DFT results

| formula | space group | case | functional | formation energy [eV/atom] | expt. |
|---|---|---|---|---|---|
| CrVS$_{3}$ | P$\bar{3}$1c | - | r2SCAN | -1.14 | - |
| TlAgPdBr$_{6}$ | R3 | - | r2SCAN+rVV10 | -0.47 | - |
| MgH(BH4) | P21 | - | r2SCAN | -0.18 | - |
| Be$_{3}$OF$_{4}$ | P2/m | - | r2SCAN | -3.34 | - |
| Ho5O5Br3Cl2 | P4/nmm | - | r2SCAN+rVV10 | -3.41 | - |
| ThCo$_{2}$Ge$_{2}$ | I4/mmm | no spin | r2SCAN | -0.50 | - |
| RhIrO$_{4}$ | P2$_{1}$/c | - | r2SCAN | -0.97 | - |
| KCrI$_{4}$ | R$\bar{3}$ | - | PBE | -0.65 | - |
| WMnB | Pnma | - | r2SCAN | -0.35 | - |
| LiCa$_{3}$TaN$_{4}$ | P$\bar{1}$ | - | PBE | -1.07 | - |
| AgPS3 | C2/m | - | r2SCAN+D4 | -0.19 | - |
| CuMn$_{2}$F$_{6}$ | P2$_{1}$/c | - | r2SCAN | -2.54 | - |
| Na$_{5}$Co$_{7}$F$_{24}$ | P$\bar{1}$ | - | r2SCAN+U | -2.44 | - |
| HfAuAl | P6$_{3}$mc | - | r2SCAN | -0.62 | - |
| ZnSO$_{4}$ | I$\bar{4}$ | - | r2SCAN | -1.55 | ZnSO4 (Pnma): formation enthalpy -983 kJ/mol (powder, standard thermochemical table) |
| Rb$_{8}$Mn$_{4}$F$_{19}$ | Pm$\bar{3}$m | - | r2SCAN+U | -2.97 | - |